Simulation summary

DFT-PBEsol gives K2PdS2 (space group No. 36) an atomic volume of 24.3 Å3/atom.
DFT-r2SCAN predicts that K2Li4BiAs (space group No. 25) has a lowest ω_opt(Γ) (< 0 if imaginary) of 61.34 cm⁻¹.
AM05 gives Rb2HfBrI5 (space group No. 107) a mean electronic dielectric constant ε∞ of 3.961, a mean long-wavelength refractive index of 1.990 and a Δn (ne − no) of -0.045.
BEEF-vdW gives anti-CdI2-type Ti2O (+3% shear deformation between [11-20] and [1-100]) a theoretical energy band gap of 0.00 eV.
PET-MAD-S 1.6 (machine-learned potential) gives AlInAsBi (space group No. 25) (fixed AlInSbBi cell) (remark: without LO-TO splitting) a top zone-centre optical mode of 279 cm⁻¹.
DFT-HSE06 gives B20 MnSi (space group P213) (remark: doubtful; without LO-TO splitting) a top zone-centre optical mode of 417 cm⁻¹. In the lab, it shows a highest zone-centre phonon of 452 cm⁻¹ (single crystal, 17 K, Raman scattering).
DFT-r2SCAN gives NaGaH4 (space group F-43m) a hole eff. mass (directional harmonic avg.) of 0.834 m_0.
DFT-PBEsol gives NaZnSH (space group No. 166) (fixed NaZnSeH cell) (remark: without LO-TO splitting) a top zone-centre optical mode of 1573 cm⁻¹.